First-principles data

BiNbO4 in I41/amd | r2SCAN+rVV10 | formation energy from the elements -2.21 eV per atom
KLa2NiO5 in P21/c | r2SCANh | calculated energy gap 1.97 eV
Li5Sn in Immm | r²SCAN | density 2.40 g cm⁻³ | decomposition energy ΔE<sub>d</sub> (compound minus competing phases) 31 meV per atom | cohesive energy (E<sub>coh</sub>) 2.17 eV per atom | density of states at the Fermi level 0.17 per eV per atom
tetragonal Hf<sub>4</sub>TaCuAu<sub>4</sub> in P4/n, #85 | PBE | formation energy from the elements -0.40 eV per atom
hexagonal Nb<sub>2</sub>VGeB<sub>4</sub> in P-6m2, #187 | r²SCAN | density 6.93 g cm⁻³ | decomposition energy ΔE<sub>d</sub> (compound minus competing phases) 66 meV per atom | cohesive energy (E<sub>coh</sub>) 6.45 eV per atom | density of states at the Fermi level 0.42 per eV per atom
monoclinic strontium bromide in C2/m, #12 | r²SCAN | atomic volume 36.7 Å³ per atom [measured: SrBr2 (P4/n): volume = 32.08 Å³/atom (diffraction)]
KTaTeO6 in Imma | r2SCANh | formation energy from the elements -2.12 eV per atom
rhombohedral cobalt antimony sulfide in R3m, #160 | r²SCAN | formation energy from the elements -0.15 eV per atom
orthorhombic Mg<sub>2</sub>CoO<sub>3</sub> in Immm, #71 | r2SCAN+U | formation energy from the elements -2.44 eV per atom
monoclinic RbNaTiO<sub>3</sub> in C2/c, #15 | r2SCAN+rVV10 | bulk elastic modulus 72 GPa
rhombohedral Ba<sub>2</sub>NiTeO<sub>6</sub> in R-3m, #166 | r2SCAN+U | atomic volume 14.0 Å³ per atom [measured: volume = 13.87 Å³/atom (diffraction)]
NaCl-type lutetium nitride | r2SCAN+rVV10 | density 11.92 g cm⁻³ | decomposition energy ΔE<sub>d</sub> (compound minus competing phases) -754 meV per atom | cohesive energy (E<sub>coh</sub>) 6.85 eV per atom [measured: density = 11.6 g/cm³]